Calculated properties

WC gives CdFe2Ti (P4/mmm) (remark: doubtful: it includes the strain energy of another functional's geometry) an E_f of 0.04 eV atom⁻¹. PBEsol predicts that InPt2Zr (Pm-3m) has an E_f of -0.78 eV atom⁻¹. rev-vdW-DF2 predicts that HfSe8W2 (P-3m1) has an E_f of -0.20 eV atom⁻¹. When Cu2GeS3 (Cc) is measured, the formation enthalpy is -213.7 kJ/mol (298 K, EMF with Cu4RbCl3I2 solid electrolyte). r2SCAN predicts that Cu2GeS3 (copper germanium sulfide) (Cm) (Cm ordered phase) has an E_f of -0.33 eV atom⁻¹. PBEsol gives Al2GeS (I-42d) an E_f of -0.39 eV atom⁻¹. Experiment gives AsS (realgar (α), P21/c) a formation enthalpy of -36.4 kJ/mol (298 K). MACE-MPA-0 (machine-learned potential) predicts that AsS (P63/mmc) (remark: doubtful: it includes the strain energy of another functional's geometry) has an E_f of 0.30 eV atom⁻¹. HSE06 predicts that N8Sn3Y5 (R-3m) has an E_f of -0.73 eV atom⁻¹. r2SCAN gives ordered Cd0.5Hg0.5Se0.5Te0.5 (P3m1) an E_f of -0.41 eV atom⁻¹. PET-OMat-S (machine-learned potential) gives Cs2Rb2NiPdSe4 (Pmm2) an E_f of -0.83 eV atom⁻¹. HSE06 gives Cu4PdSr (P-6m2) (remark: doubtful: it includes the strain energy of another functional's geometry) an E_f of -0.23 eV atom⁻¹. In experiments on CuInTe2 (I-42d), the formation enthalpy is -107.1 kJ/mol, or -0.2775 eV/atom. r2SCAN gives CuInTe2 (copper indium telluride) (Pmn21) an E_f of -0.32 eV atom⁻¹. PBEsol gives Co4Ti3 (I4/mmm) an E_f of -0.16 eV atom⁻¹. r2SCAN+D3(BJ) gives BrI3Sn (Pmn21) an E_f of -0.77 eV atom⁻¹. HSE06 gives ordered Cs1.5Rb0.25K0.25HgP (Cm) (remark: doubtful: it includes the strain energy of another functional's geometry) an E_f of -0.26 eV atom⁻¹. r2SCAN+SOC predicts that AuGa4Sb (R-3m) has an E_f of -0.04 eV atom⁻¹. rMS-RPBEl gives LiPtSr2 (R3m) (remark: doubtful: it includes the strain energy of another functional's geometry) an E_f of -0.42 eV atom⁻¹. rVV10 predicts that C10H8Br2F2N2Pd (P-1) has an E_f of -0.27 eV atom⁻¹. r2SCAN+rVV10 gives Ti3VC2P2 (P-3m1) (remark: doubtful: it includes the strain energy of another functional's geometry) an E_f of -1.10 eV atom⁻¹. r2SCAN gives La4PTe2S (P2/m) an E_f of -2.04 eV atom⁻¹. As measured, NiAl (Pm-3m) has a formation enthalpy of -118 kJ/mol. optB88-vdW predicts that NiAl (nickel monoaluminide) (Pmmn) (remark: doubtful: it includes the strain energy of another functional's geometry) has an E_f of -0.60 eV atom⁻¹. r2SCAN predicts that BaSrAg2Sb2 (P-3m1) has an E_f of -0.91 eV atom⁻¹. HSE06 predicts that Li2BaPH (Cmcm) (remark: doubtful: it includes the strain energy of another functional's geometry) has an E_f of -0.84 eV atom⁻¹. HSE06 gives N4Ti4V (I4/m) an E_f of -1.65 eV atom⁻¹. HSE06 gives Ba2Sc2P2O (I4/mmm) (remark: doubtful: it includes the strain energy of another functional's geometry) an E_f of -1.83 eV atom⁻¹. r2SCAN+D3(BJ) predicts that LuMgSn2 (P4/nmm) (remark: doubtful: it includes the strain energy of another functional's geometry) has an E_f of -0.46 eV atom⁻¹. LDA predicts that NbTa2Te8W (Pmm2) (remark: doubtful: it includes the strain energy of another functional's geometry) has an E_f of -0.22 eV atom⁻¹. PET-OMat-S (machine-learned potential) predicts that MgCu2SiS4 (I-42m) has an E_f of -0.71 eV atom⁻¹. PBEsol predicts that Ti4CoCu3 (Pmm2) has an E_f of -0.12 eV atom⁻¹. MACE-MPA-0 (machine-learned potential) gives Co6PdNi (Pmm2) an E_f of 0.04 eV atom⁻¹. r2SCAN gives Y2Fe3CoGe4 (C222) (remark: doubtful: it includes the strain energy of another functional's geometry) an E_f of -0.40 eV atom⁻¹. PET-MAD-S 1.6 (machine-learned potential) predicts that Hg3PbS2Se2 (Cmm2) has an E_f of -0.28 eV atom⁻¹. OFR2 predicts that Pd3V (P63/mmc) (remark: doubtful: it includes the strain energy of another functional's geometry) has an E_f of -0.27 eV atom⁻¹.